Calculated properties

Compound, Space group, System, Method, Remark, Result, lab value
Cs4ZnCl6, Im-3m, +1.5% uniaxial strain along [001], HSE06@PBE, -, calculated smallest direct gap 5.340 eV, -
GaSc5N6, P4/mmm, "biaxial ε∥ = +1%, (001) plane", GGA-PBEsol, -, lattice constant a 3.178 Å; lattice parameter c 13.20 Å; D_calc 4.716 g/cm³; mean nearest-neighbour distance 2.179 Å; smallest first-neighbour distance of nitrogen 2.126 Å; longest N–neighbour distance in the first coordination sphere 2.247 Å, -
wurtzite ZnO, P63mc, -, SevenNet-0 (machine-learned potential), -, cell volume per atom 12.4 Å³/atom, "volume = 11.90 Å³/atom (293 K, diffraction)"
NiCoGeSi, Pmm2, +0.8% strain applied along the [001] axis, WC, -, electronic DOS in a window of about ±0.2 eV centered on the Fermi energy 0.524 states/eV per atom; ⟨vF⟩ 3.125 10⁵ m/s, -
ordered Hf0.5Zr0.5Se2, -, "two-dimensional (2D) nanosheet, biaxial strain ε∥ = +2%", PET-MAD-S 1.6 (machine-learned potential), -, energy difference ΔE with respect to the unstrained lattice 7.972 meV per atom; mean in-plane stress (σxx + σyy)/2 (negative in compression) 1.473 N/m, -
SnIn, Cmme, "biaxial ε∥ = -3%, (100) plane", GGA-PBE, -, lattice constant a 4.797 Å; lattice parameter b 4.498 Å; lattice parameter c 10.24 Å; D_calc 7.021 g/cm³; mean nearest-neighbour distance 3.288 Å; smallest first-neighbour distance of indium 3.288 Å, -
Ga3Sc2AlN6, P3m1, -1% strain applied along the [0001] axis, GGA-PBEsol, -, hole conductivity effective mass (directional harmonic mean) 0.719 m_e; energy difference ΔE with respect to the unstrained lattice 1.435 meV per atom; applied uniaxial stress (σ > 0 for tension) -4.492 GPa, -
Zn2PH, P-6m2, at a pressure of 6 GPa, r²SCAN, -, cell volume per atom 14.9 Å³/atom, -
paraelectric hexagonal GaYO3, -, -, HSE06@PBE, -, calculated smallest direct gap 4.547 eV, -
CSiO4, I41md, -, GGA-PBEsol, -, conduction-band effective mass 0.48 m_e, -
PTO, Pm-3m, at a pressure of 8 GPa, PBEsol+U, -, cell volume per atom 11.8 Å³/atom, PbTiO3 (P4mm) at ambient pressure: volume = 12.63 Å³/atom (diffraction)
LuAP, R3c, -, LDA, -, cell volume per atom 9.8 Å³/atom, -
Ni2CoSi6, P-3m1, "(0001)-plane biaxial strain: -4.5%, cell clamped out of plane", r2SCAN+rVV10, -, electronic DOS in a window of about ±0.2 eV centered on the Fermi energy 0.104 states/eV per atom; energy difference ΔE with respect to the unstrained lattice 84.28 meV per atom; mean in-plane stress σ∥ (positive = tensile) -26.70 GPa, -
ordered Hf0.25Zr0.75O2, Immm, -, BLYP, doubtful: it includes the strain energy of another functional's geometry, E_f -3.64 eV per atom, -
aluminum antimonide, F-43m, -, LDA, -, cell volume per atom 28.8 Å³/atom, volume = 28.86 Å³/atom (diffraction)
mercuric fluoride, Fm-3m, -, GGA-PBEsol, without LO-TO splitting, highest-frequency Γ mode without LO–TO splitting 239 cm-1, -